First-principles data

At the BLYP level, the neutral Xe interstitial (Xeᵢ) in Li₁₀N₃Br [P-6m2] (28-atom supercell) shows a calculated largest eigenvalue gap in the neighborhood of the Fermi level of 1.624 eV and a calculated energy gap between occupied and unoccupied states of 1.624 eV.
At the PBE0 level, LiZn₂GaO₄ [I-42m] shows a calculated largest eigenvalue gap in the neighborhood of the Fermi level of 4.306 eV and a calculated energy gap between occupied and unoccupied states of 4.306 eV.
According to GW (G0W0@r2SCAN), a neutral I interstitial in AgTlI2 [I4/mcm] (32-atom cell) has a calculated largest eigenvalue gap in the neighborhood of the Fermi level of 1.296 eV and a calculated energy gap between occupied and unoccupied states of 1.296 eV.
According to sX-LDA, S incorporated on the Cl sublattice (SCl) in Cs₂LiRhCl₆ [P-3m1] (1/18 substitution) has a calculated largest eigenvalue gap in the neighborhood of the Fermi level of 1.556 eV, a calculated energy gap between occupied and unoccupied states of 1.556 eV, a net spin magnetization integrated over the cell of 1 Bohr magnetons and a maximum local spin moment of 0.553 Bohr magnetons.
Experimentally, MgSiO3 (enstatite, Pbca) has a band gap of 8.8 eV (300 K, normal-incidence specular reflectance). According to GW (G0W0@r2SCAN), bridgmanite (MgSiO₃) has a calculated largest eigenvalue gap in the neighborhood of the Fermi level of 9.193 eV and a calculated energy gap between occupied and unoccupied states of 9.193 eV.
At the HSE12+SOC level, Hf₂Sn₂Ge₄SO₁₅ [Cm] (closely spaced impurity pair) (remark: doubtful: the cells may differ in a second way, such as a distortion that only some of them made, so their differences needn't come from the stated change) shows a calculated largest eigenvalue gap in the neighborhood of the Fermi level of 2.816 eV and a calculated energy gap between occupied and unoccupied states of 2.816 eV.
According to DD-RSH-CAM, ordered YSc₀.₇₅In₀.₂₅N₂ [R3m] has a calculated largest eigenvalue gap in the neighborhood of the Fermi level of 1.365 eV and a calculated energy gap between occupied and unoccupied states of 1.365 eV.
In experiments on ZnTe (F-43m), the band gap is 2.3 eV (bulk). According to optB88-vdW, ZnTe [P6₄22] has a calculated largest eigenvalue gap in the neighborhood of the Fermi level of 0.346 eV and a calculated energy gap between occupied and unoccupied states of 0.346 eV.
At the hybrid DFT (HSE06) level, Ti incorporated on the Ga sublattice (TiGa) (site 3 of 6) in Ga₆AlP₃As₄ [Cm] (1/18 substitution) (remark: doubtful) shows a calculated largest eigenvalue gap in the neighborhood of the Fermi level of 1.478 eV and a calculated energy gap between occupied and unoccupied states of 1.478 eV.
At the DSH level, Sr2TlSbO6 [R-3] shows a calculated largest eigenvalue gap in the neighborhood of the Fermi level of 3.239 eV and a calculated energy gap between occupied and unoccupied states of 3.239 eV.
According to r2SCAN+rVV10, Ni incorporated on the P sublattice (NiP) in Ag₃PSe₄ [Pmn2₁] (1/4 substitution) has a calculated largest eigenvalue gap in the neighborhood of the Fermi level of 0.398 eV and a calculated energy gap between occupied and unoccupied states of 0.000 eV.
Measurements on undoped Cu2CdSnSe4 (I-42m) find a band gap of 0.96 eV. At the DFT-PBEsol level, Bi substituting for Sn in stannite Cu2CdSnSe4 [I-42m] (1 in 4) shows a calculated largest eigenvalue gap in the neighborhood of the Fermi level of 0.252 eV and a calculated energy gap between occupied and unoccupied states of 0.000 eV.